As measured, LuSe (Fm-3m) has a volume of 21.67 Å³/atom (diffraction). rock-salt LuSe (space group Fm-3m) was studied in PBE+D3, where its volume per atom equals 22.0 Å^3/atom.
MgCdZn2O4 (space group P4mm) was studied in DFT (LDA), where its energy relative to the P4/mmm ordering equals 0.912 meV per atom.
Ga5P2As3 (space group I-4m2) (-1% uniaxial strain along [100]) was studied in PET-OMAD-S+D3(BJ) (machine-learned potential), where its volume per atom equals 20.9 Å^3/atom.
Within DFT (LDA), CdMgSSe (space group P3m1) (+1% uniaxial strain along [1-100]) is found to have a volume per atom of 24.7 Å^3/atom.
ReSnS₂Se₂ (space group P3m1) was studied in MACE-MPA-0 (machine-learned potential) (remark: doubtful: it includes the strain energy of another functional's geometry), where its ΔEf equals -0.14 eV atom⁻¹.
GeSi₅C₅Sn (space group R3) (+2% isotropic strain within the (0001) plane) was studied in MS2, where its calculated minimum direct band gap equals 2.273 eV.
Within PBE+U, potassium silver cobalt oxide (KAgCoO₂) (space group P1̄) is found to have a total magnetic moment per atom of 0.10 μB/atom.
Within DFT (r2SCAN), beta-yttrium disilicate (under +2.25% shear between [010] and [100]) (remark: doubtful: it includes the strain energy of another functional's geometry) is found to have an E_strained − E_unstrained of 1.123 meV per atom.